rock-salt ScN [Fm-3m], under uniaxial strain of +1.2% in the [110] direction / DFT-PBEsol / cell volume per atom: 11.2 Å3/atom [measured: unstrained ScN (Fm-3m): volume 11.46 Å³/atom (diffraction)]
AlGa2ScO6 [R3], +3.6% shear, axes [11-20] and [1-100] / DFT-PBEsol / calculated minimum vertical band gap: 3.836 eV
Na6AsPO8 [P23], pressure: 2.5 GPa / HSE06@PBE / calculated minimum vertical band gap: 5.461 eV
Ba2LaRu3O9 [P-3m1] / SCAN / calculated bandgap: 0.00 eV